Calculated properties

Q: What does r2SCAN meta-GGA give for V2IrN (R-3m)?
A: The distance between the nearest vanadium and nitrogen atoms is 1.97 Å and the distance between the nearest vanadium and iridium atoms is 2.70 Å.

Task: estimate the r2SCAN meta-GGA result for monoclinic Bi2Ba2Si4O13 (No. 15).
Answer: electron density-of-states effective mass 3.5 m0, electron effective density of states (Nc) at room temperature 1.7e+20 cm^-3, splitting between the lowest and second-lowest conduction bands 0.00 eV, hole effective mass 4.3 m0, hole density-of-states effective mass 8.6 m0 and hole effective density of states (Nv) at room temperature 6.4e+20 cm^-3

Q: What does r2SCAN meta-GGA give for Y3RhAu2In3 (P-62m)?
A: The resistivity × MFP, worst axis is 34.3 ×10⁻¹⁶ Ω m².

Task: estimate the r2SCAN meta-GGA result for Sc6IrP2 (P-62m).
Answer: μ0M 0.24 T and spin polarization at the Fermi level 42 %

Task: estimate the r2SCAN meta-GGA result for monoclinic Ti2PaLi2S6 (No. 12).
Answer: DOS at the Fermi level (SOC included) 0.20 per eV per atom

Task: estimate the r2SCAN meta-GGA result for tetragonal Ga2AuSc2 (No. 127).
Answer: σ_abs/V for a small spherical nanoparticle in water at λ = 400–700 nm 16 μm²/μm³ and σ_abs/V for a small spherical nanoparticle in water at λ = 700–1350 nm 6.6 μm²/μm³

Q: What does r2SCAN meta-GGA give for BiZrS2 (R-3m)?
A: The calculated energy band gap is 0.00 eV.

Q: What does r²SCAN+rVV10 give for triclinic C16H20Co3N14O12 (No. 2)?
A: The formation energy is -0.36 eV per atom.

Task: estimate the r2SCAN meta-GGA result for orthorhombic SnIn2Rh3Y3 (No. 38).
Answer: Y 4d contribution to N(EF) in states per eV per Y atom 0.66, Rh 4d contribution to N(EF) in states per eV per Rh atom 0.42, In 5s contribution to N(EF) in states per eV per In atom 0.028, In 5p contribution to N(EF) in states per eV per In atom 0.56, Sn 5s contribution to N(EF) in states per eV per Sn atom 0.029 and Sn 5p contribution to N(EF) in states per eV per Sn atom 0.56

Task: estimate the r²SCAN+rVV10 result for triclinic C12H16BN6NaS3 (No. 2).
Answer: stiffness coefficient c44 3.6 GPa, stiffness coefficient c55 11.0 GPa, stiffness coefficient c66 8.6 GPa, stiffness coefficient c14 0.5 GPa, stiffness coefficient c15 -0.9 GPa and stiffness coefficient c16 -0.3 GPa

Q: What does r²SCAN+rVV10 give for monoclinic ordered Ba0.5Sr2.5Bi2 (No. 12)?
A: The interband part of Im ε(ω) at a photon energy of 0.5 eV is 1.4, the interband part of Im ε(ω) at a photon energy of 0.75 eV is 1.6, the interband part of Im ε(ω) at a photon energy of 1 eV is 2.0, the interband part of Im ε(ω) at a photon energy of 1.25 eV is 2.3, the interband part of Im ε(ω) at a photon energy of 1.5 eV is 3.8 and the interband part of Im ε(ω) at a photon energy of 2 eV is 7.7.

Q: What does r²SCAN+rVV10 give for monoclinic C18H12 (No. 14)?
A: The C 2p electron count per atom (filled states) is 3.1, the C 2p-band center vs. VBM (occupied states) is -5.38 eV, the H 1s electron count per atom (filled states) is 0.7 and the H 1s-band center vs. VBM (occupied states) is -6.26 eV.

Task: estimate the r2SCAN meta-GGA result for tetragonal Ru5NbTi4 (No. 123).
Answer: Ti 3d contribution to N(EF) in states per eV per Ti atom 0.27, Nb 4d contribution to N(EF) in states per eV per Nb atom 0.99 and Ru 4d contribution to N(EF) in states per eV per Ru atom 0.21

Task: estimate the r²SCAN+rVV10 result for monoclinic C16H8MnN10O4 (No. 14).
Answer: cell volume per atom 12.2 Å^3/atom

Task: estimate the r2SCAN meta-GGA result for monoclinic NbSbO4 (No. 8).
Answer: cell volume per atom 15.4 Å^3/atom
In experiments on NbSbO4 (Pna21), the volume is 13.47 Å³/atom (diffraction).

Task: estimate the r²SCAN shifted to the HSE06 gap result for orthorhombic Re2Mo2NiS8 (No. 44).
Answer: refractive index along the a axis at 589 nm 3.95, nb(589 nm) 3.53 and refractive index along the c axis at 589 nm 3.74